Calculated properties

Within r²SCAN, Th2GeO6 (space group Ccce) is found to have a volume per atom of 13 A^3/atom. Within r2SCAN+rVV10, AgCuBr4 (silver copper bromide) (space group P42/m) is found to have a volume per atom of 31 A^3/atom. ZrTcAl intermetallic (space group Cmcm) was studied in r²SCAN, where its volume per atom equals 17 A^3/atom. Within r2SCAN+D4, yttrium tribromide (space group R-3) is found to have a volume per atom of 35 A^3/atom. Cr3RhN (chromium rhodium nitride) (space group Pm-3m) was studied in GGA-PBE, where its volume per atom equals 11 A^3/atom. In the lab, Li3AuS2 (Ibam) shows a volume of 17.04 Å³/atom (153 K, diffraction). Li3AuS2 (lithium gold sulfide) (space group Ibam) was studied in r2SCAN+rVV10, where its volume per atom equals 17 A^3/atom. When NaBiO2 (C2/c) is measured, the volume is 15.60 Å³/atom (diffraction). Within r2SCAN+rVV10, NaBiO2 (space group Pm) is found to have a volume per atom of 15 A^3/atom. As measured, YPO4 (I41/amd) has a volume of 11.90 Å³/atom (diffraction). Within GGA-PBE, xenotime yttrium(III) phosphate is found to have a volume per atom of 12 A^3/atom.